Crystal	Space group	Case	Theory	Calculated lowest direct band-gap energy E_dir [eV]	experimental value
Sc2AlN3	Cmc21	(100) surface, 16.0 Å film	PW91	0.888	-
tetragonal silicon disulfide	-	(110) surface plane, d_slab = 5.7 Å	PBE0@PBE	3.950	-
MoSeTe	#186	2D form, layer count 1	HSE06 hybrid DFT	1.930	-
Pb2STe	R-3m	-	DFT-LDA	0.390	-
AlNbO4	Cmmm	(010) surface, 12.9 Å film	HSE06@PBE	3.571	-
HfSiC₂	#186	(101̄0) surface plane, d_slab = 8.8 Å	GGA-PBE	0.764	-
gamma-lithium metaborate	-	(110) surface plane, d_slab = 7.4 Å	HSE06@PBE	7.299	bulk LiBO2 (P21/c): optical gap 7.56 eV (vacuum-UV transmission cutoff)
hexagonal La2O3	P-3m1	-	HSE06@PBE	5.780	La2O3 (C-form, Ia-3): optical gap 5.6 eV (film, onset of strong absorption, UV absorption edge)